First-principles data

Task: estimate the GGA-PBEsol result for InAl5As6 (Pm).
Answer: volume 24 Å³ per atom

Task: estimate the HSE result for Sr substituting for Ba (10-fold site) in Ba4OBr6 (P63mc) (1 in 16).
Answer: theoretical widest gap near the Fermi level 5.620 eV and theoretical gap between filled and empty levels 5.620 eV

Q: What does GGA-PBEsol give for Mg2CuAl (P4mm)?
A: The lowest optical phonon at the zone centre (negative if imaginary) is 127.6 cm⁻¹.

Experimentally, CaCl2 (Pnnm) has a volume of 28.09 Å³/atom (diffraction).
Q: What does HSE give for CaCl2 (P42/mnm)?
A: The volume is 29 Å³ per atom.

As measured, YMn2Ge2 (I4/mmm) has an ordered moment of 2.23 μB (for Mn, 2 K, neutron powder diffraction).
Task: estimate the r²SCAN result for YMn2Ge2 (Fmmm, orthorhombic).
Answer: density of states within about 0.4 eV of the Fermi level 0.539 states/eV per atom, spin polarisation near the Fermi level -16.22 % and largest spin moment on one atom 2.517 μB

Q: What does r²SCAN give for Si at the C position (next to 4 Mo and 2 W) in ordered W0.5Mo0.5C (Imm2, orthorhombic) (1 of 16 replaced)?
A: The lattice constant a is 2.936 Å, the lattice constant b is 11.44 Å, the lattice constant c is 5.087 Å, the mean distance from the doped site to its 6 nearest neighbours is 2.320 Å and the change in volume per atom is 2.880 %.

Task: estimate the r²SCAN result for Ag substituting for Zr in Al4Zr2C5 (R-3m) (1 in 6).
Answer: substitution energy 7.0 eV

Task: estimate the HSE12 result for the (010) facet of KNa2P (Pmmn, orthorhombic) (slab thickness = 9.6 Å).
Answer: electron affinity 1.8 eV

Q: What does PBEsol+U give for perovskite RbMnF3 (Pm-3m, cubic) (remark: not the ground state)?
A: The largest spin moment on one atom is 4.666 μB.

Task: estimate the HISS result for Cs substituting for Rb in RbLiTe (P4/nmm) (1 in 16).
Answer: theoretical widest gap near the Fermi level 3.414 eV and theoretical gap between filled and empty levels 3.414 eV

Task: estimate the HSEsol result for the (010) facet of MgHgZnS3 (Imm2, orthorhombic) (slab thickness = 8.0 Å).
Answer: ionization potential 6.4 eV

Task: estimate the HSE result for the (010) surface of CaZnAs (C2/m) (8.4 Å film).
Answer: theoretical smallest direct gap 1.209 eV

Q: What does WC give for a (100) film of CaScSe2 (about 8 Å thick ({110} on the underlying cubic axes), with Sr for the outermost Ca)?
A: The work function is 2.3 eV.

Task: estimate the r²SCAN result for the (110) facet of Ir3PtGa4 (P4/mmm, tetragonal) (slab thickness = 8.2 Å).
Answer: density of states within about 0.2 eV of the Fermi level 0.406 states/eV per atom

Q: What does mBEEF give for CrNi4 (I4/m)?
A: The density of states within about 0.2 eV of the Fermi level is 1.176 states/eV per atom.

Task: estimate the HSEsol result for the (100) facet of ordered Cd0.8Hg0.2Se0.2Te0.8 (Imm2, orthorhombic) (slab thickness = 4.5 Å).
Answer: theoretical band gap 2.5 eV